Calculated properties

| formula | space group | system | functional | remark | result | measured |
|---|---|---|---|---|---|---|
| AuCu₃Sn₄ | #164 | (101̄0) face, 11.0 Å film | PBE | - | electronic density of states near the Fermi level (within about 0.2 eV) 0.470 states/eV per atom | - |
| MnBi₂S₂Te₂ | #160 | ultrathin sheet, 1 layer | rev-vdW-DF2 | doubtful | valence band maximum below the vacuum level 4.7 eV | - |
| SrLa | - | (112̄0)-oriented film, about 8 Å thick, with Ca for the outermost Sr | PBEsol | - | average nearest-neighbor distance 3.505 Å; vertical height h between the lowest and highest atoms 5.828 Å; separation between a replacement atom and the closest atom in the rest of the thin film 3.844 Å | - |
| CoNiSi₄ | #166 | - | vdW-DF-C09 | doubtful: it includes the strain energy of another functional's geometry | formation energy -0.5 eV per atom | - |
| InSbSeTe2 | R3m | - | vdW-DF-C09 | - | atomic volume 30 Å³ per atom | - |
| β-Co | - | (111) face, 18.0 Å film | PET-OMat-S (machine-learned potential) | - | surface formation energy 2.1 J m-2 | Co (Fm-3m): mean surface energy 1.95 J/m² (solid-vapour, near melting point) |
| AlBN₂ | #8 | (010) face, 5.4 Å film | HSE06@PBE | - | electron affinity 2.6 eV | - |
| chalcopyrite ZnSiP₂ | #122 | neutral silicon-on-zinc antisite, 32-atom cell, from the pure elements | BLYP+D3(BJ) | doubtful | E_f 2.2 eV | - |
| Li2CaSiO4 | I-42m | (100) surface, 10.0 Å film | BLYP+D3(BJ) | - | electron affinity 2.6 eV | - |
| AuGaSTe | R3m | (11-20) surface, 4.3 Å film | PBE | - | average nearest-neighbor distance 2.395 Å; extent of the slab's atomic coordinates along the surface normal 2.811 Å; separation of the closest pair of atoms 2.321 Å | - |
| Sn₃SiO₈ | #65 | neutral vacancy on the oxygen sublattice (next to 1 Si), 24-atom cell, from the pure elements | PBE | - | E_f 3.6 eV | - |
| Nb2O5 | Pmmn | - | PET-OMat-S (machine-learned potential) | - | atomic volume 15 Å³ per atom | Nb2O5 (C2/c): volume 11.91 Å³/atom (diffraction) |
| Au₂AgPd | #187 | (112̄0) face, 4.3 Å film | r2SCAN | - | electronic density of states near the Fermi level (within about 0.2 eV) 0.623 states/eV per atom | - |
| PdPtSbI | #156 | (112̄0) face, 6.3 Å film | PBE | doubtful | electronic density of states near the Fermi level (within about 0.2 eV) 0.214 states/eV per atom | - |
| orthorhombic Ag₂SO₄ | - | (010) face, 11.3 Å film | LDA | - | calculated band-gap energy 1.2 eV | Ag2SO4 (Fddd): optical gap 3.86 eV (at room temperature, by diffuse reflectance, on a polycrystalline sample) |
| InGaAsSb | #156 | (112̄0) face, 8.7 Å film | PBE+D3 | - | valence band maximum below the vacuum level 4.9 eV | - |
| LaScBr₄Cl₂ | #6 | - | PBEsol | - | calculated band-gap energy 2.3 eV | - |
| PbCdSeTe | #160 | neutral interstitial lithium, 28-atom cell | r2SCAN | - | displacement d_max of the most displaced host atom 0.223 Å | - |
| NbWS₄ | #8 | ultrathin sheet, 2 layers | r2SCAN+rVV10+SOC | - | work function 6.1 eV | - |
| stishovite (SiO2) | P42/mnm | N substituting for O, 1 in 16 | PBEsol | - | net spin magnetic moment per cell 1 Bohr magnetons; maximum spin magnetic moment on a single atom 0.526 Bohr magnetons | - |
| Ga₃AlAs₄ | #156 | substitutional mercury on the aluminum site, 1 in 4 | RPBE | - | calculated widest DOS gap near the Fermi level EF 0.307 eV; calculated occupied-unoccupied gap 0.000 eV | Ga0.75Al0.25As (alloy, F-43m): band gap 1.81 eV (film, 300 K, direct, reflectivity) |
| Si₃N₄ | - | (0001)-oriented film, about 7 Å thick, with Sb for the outermost N | PW91 | - | valence band maximum below the vacuum level 5.3 eV | - |
| zinc-blende AlP | F-43m | - | PET-OMAD-S (machine-learned potential) | - | max. Γ phonon freq. (computed cell) 431.4 1/cm | - |
| α-Bi₂Te₃ | - | ultrathin sheet, 1 layer | PET-OMat-S+D3(BJ) (machine-learned potential) | - | cleaving energy 0.4 J m-2 | - |
| SnSSe | #186 | ultrathin sheet, 1 layer | PBE+D3(BJ) | doubtful | valence band maximum below the vacuum level 6.3 eV | - |
| Ge₃C | #160 | (112̄0) face, 5.4 Å film | r2SCAN | doubtful: it includes the strain energy of another functional's geometry | surface formation energy 0.8 J m-2 | - |
| LiMgZnMn₃O₈ | #160 | - | PBEsol | - | density ρ 4.723 g cm⁻³; average nearest-neighbor distance 1.916 Å; length of lattice vector a 5.721 Å; lattice parameter c 14.49 Å; average distance from Mg to its 4 nearest neighbors 2.028 Å; average distance from Zn to its 4 nearest neighbors 1.951 Å | - |
| Ge₃Si₅ | #8 | substitutional gallium on the silicon site (site 3 of 5), 1 in 20 | LDA | doubtful | average nearest-neighbor distance at the 4-coordinate dopant site 2.393 Å | - |
| ScAg₂ | #139 | (001) face, 9.0 Å film | PBEsol | doubtful: it includes the strain energy of another functional's geometry | surface formation energy 1.6 J m-2 | - |
| tetragonal BaO2 | I4/mmm | - | HSE06@PBE | - | calculated band-gap energy 4.0 eV | - |
| tetragonal SnO | - | ultrathin sheet, 4 layers | vdW-DF-cx | - | cleaving energy 0.6 J m-2 | - |
| Ge5Sn7 | Cm | As substituting for Sn (site 2 of 7), 14.3% As | PBE | - | electronic density of states near the Fermi level (within about 0.4 eV) 0.255 states/eV per atom | - |